hexagonal GaMo2C (P-6m2, No. 187), applied [1-100]–[11-20] shear of +0.75% / r2SCAN meta-GGA (remark: doubtful: the average over energy may be far from the value at the Fermi level itself, and can even change the other way) / DOS near EF (about ±0.2 eV): 0.550 states/eV per atom
trigonal ZrWSe3Te (P-3m1, No. 164) / SevenNet-l3i5 (machine-learned potential) (remark: doubtful: it includes the strain energy of another functional's geometry) / heat of formation: -0.73 eV atom⁻¹
monoclinic Ge2MnSe4 (C2/m, No. 12), up-up-down magnetic order / HSE06 hybrid DFT / maximum atom-resolved spin moment: 3.957 μ_B
trigonal ScIn2N3 (P3m1, No. 156) / PET-OMat-S (machine-learned potential) / lowest zone-center optical phonon frequency (negative if imaginary): 51.43 cm⁻¹
tetragonal Ru8Ta (I4/mmm, No. 139), uniaxial [001] strain of +1% / r2SCAN meta-GGA / average lateral strain: -0.329 %
monoclinic NbCuO3 (P2_1/c, No. 14), +1.6% biaxial strain parallel to (100), zero out-of-plane strain / mBEEF / computed band-gap energy: 0.81 eV [measured: unstrained NbCuO3 (C2/m): band gap 1.89 eV (powder, diffuse reflectance)]
orthorhombic POI3 (Pmn2_1, No. 31) / rev-vdW-DF2 / V/N: 36.5 Å³ per atom
trigonal Zn4Cd2S5Se (P3m1, No. 156) / r2SCANh / computed minimum direct band gap: 1.680 eV
MnNi5 (P-62m), -2.25% biaxial strain in the (0001) plane / BLYP+SOC / net magnetization: 0.87 μB per atom
orthorhombic alumina (Pbca, No. 61) / DD-RSH-CAM / computed band-gap energy: 9.81 eV [measured: Al2O3 (R-3c): band gap 8.8 eV]
tetragonal AlTa3 (P4/mmm, No. 123) / r2SCAN+rVV10 (remark: doubtful) / ⟨vF⟩: 3.719 10⁵ m/s
NaCl-type yttrium monoselenide / WC / V/N: 23.1 Å³ per atom [measured: volume 23.19 Å³/atom (diffraction)]
InSeI (P3m1) / optB88-vdW / computed band-gap energy: 1.12 eV
rhombohedral Sn2PSe2 (R-3m, No. 166), +1.6% strain along the [11-20] axis, no transverse cell relaxation / rev-vdW-DF2 / DOS near EF (about ±0.2 eV): 0.264 states/eV per atom / E_strained − E_unstrained: 1.979 meV atom⁻¹ / uniaxial stress σ (positive in tension): 1.566 GPa
La4Co2ZnCd2 (Pm), +1.5% biaxial strain in the (001) plane / r2SCAN meta-GGA / lattice parameter a: 7.661 Å / b-axis lattice constant: 3.914 Å / lattice constant c: 8.041 Å / ρ: 7.061 g/cm^3 / average nearest-neighbor distance: 2.784 Å / shortest Cd–X distance (X in the first shell): 3.028 Å
Nb3Mo7 (C2/m) / PET-MAD-S 1.6 (machine-learned potential) / V/N: 16.3 Å³ per atom
AgNa2AsS4 (Pmn21), on the lattice of AgCu2AsS4 / r2SCAN meta-GGA / average nearest-neighbor distance: 2.325 Å / average nearest-neighbor distance at the 4-coordinate Na site: 2.723 Å
orthorhombic Al5InP6 (C222, No. 21), ε_biax = -0.75% in the (001) plane / r2SCAN meta-GGA / lattice parameter a: 5.495 Å / b-axis lattice constant: 16.49 Å / lattice constant c: 5.582 Å / ρ: 2.859 g/cm^3 / average nearest-neighbor distance: 2.377 Å / shortest P–X distance (X in the first shell): 2.360 Å
tetragonal AlCu14Mn (P4/mmm, No. 123) / r2SCAN meta-GGA / DOS near EF (about ±0.4 eV): 0.301 states/eV per atom / electron spin polarization in an energy window around EF: -9.01 % / Hill-averaged shear modulus GH: 57.39 GPa / modulus of elasticity (Hill average): 153.0 GPa / elastic constant C11: 253.1 GPa / elastic constant C12: 70.78 GPa
LiO (Cmce) / HSE06 hybrid DFT / V/N: 8.7 Å³ per atom [measured: LiO (P63/mmc): volume 8.47 Å³/atom (diffraction)]
orthorhombic Mo5Ti (Cmmm, No. 65) / SevenNet-l3i5 (machine-learned potential) / Hill-averaged shear modulus GH: 36.97 GPa / modulus of elasticity (Hill average): 105.2 GPa / Poisson's ratio (Voigt–Reuss–Hill average): 0.422 / longitudinal sound velocity vl (polycrystalline): 5.464 km s⁻¹ / vt (polycrystal): 2.003 km s⁻¹ / θD^el: 269.6 K
monoclinic AlIn5P4Sb2 (Pm, No. 6) / PET-OMAD-S (machine-learned potential) / Hill-averaged shear modulus GH: 25.11 GPa / modulus of elasticity (Hill average): 65.62 GPa / Poisson's ratio (Voigt–Reuss–Hill average): 0.306 / Vickers hardness (empirical model): 3.792 GPa / longitudinal sound velocity vl (polycrystalline): 4.286 km s⁻¹ / vt (polycrystal): 2.264 km s⁻¹
Ge3SnSe2Te2 (P4mm) / HSE06 hybrid DFT / lattice parameter a: 4.175 Å / lattice constant c: 12.04 Å / ρ: 5.933 g/cm^3 / average nearest-neighbor distance: 2.715 Å / shortest Sn–X distance (X in the first shell): 2.965 Å / maximum first-shell Sn–neighbour separation r_max: 3.146 Å
PrAgAl3 (I4mm) / r2SCAN meta-GGA (remark: doubtful: the cell isn't fully relaxed) / DOS near EF (about ±0.2 eV): 1.361 states/eV per atom / electron spin polarization in an energy window around EF: 74.57 % / maximum atom-resolved spin moment: 2.106 μ_B
tetragonal RuTa5Ge2 (P-4m2, No. 115) / MACE-MPA-0 (machine-learned potential) (remark: without LO-TO splitting) / highest Γ-point phonon frequency: 185 cm⁻¹
rhombohedral HgCd6Se7 (R3m, No. 160) / HSE06 hybrid DFT (remark: doubtful: it includes the strain energy of another functional's geometry) / heat of formation: -0.69 eV atom⁻¹
orthorhombic FeScC2 (Amm2, No. 38) / PBEsol+SOC / DOS near EF (about ±0.2 eV): 0.539 states/eV per atom / maximum atom-resolved spin moment: 0.901 μ_B / largest single-atom μ_orb (magnitude): 0.024 μ_B
tetragonal SnZnLi2S4 (P-42c, No. 112) / MACE-MPA-0 (machine-learned potential) / Hill-averaged shear modulus GH: 19.98 GPa / modulus of elasticity (Hill average): 51.28 GPa / elastic constant C11: 55.44 GPa / elastic constant C12: 28.06 GPa / elastic constant C13: 33.81 GPa / elastic constant C33: 53.39 GPa
tetragonal Co6BaAs2 (P4/mmm, No. 123), ε_biax = +2.4% in the (001) plane / DFT (PBEsol) / net magnetization: 0.82 μB per atom
Rh3Ni3Ru2Al8 (P4/mmm) / HSE06 hybrid DFT / V/N: 12.6 Å³ per atom
trigonal Al2AuPd (P-3m1, No. 164) / WC / DOS near EF (about ±0.4 eV): 0.423 states/eV per atom
monoclinic Ni6FeCo2 (C2/m, No. 12) / MACE-MPA-0 (machine-learned potential) / incompressibility: 206 GPa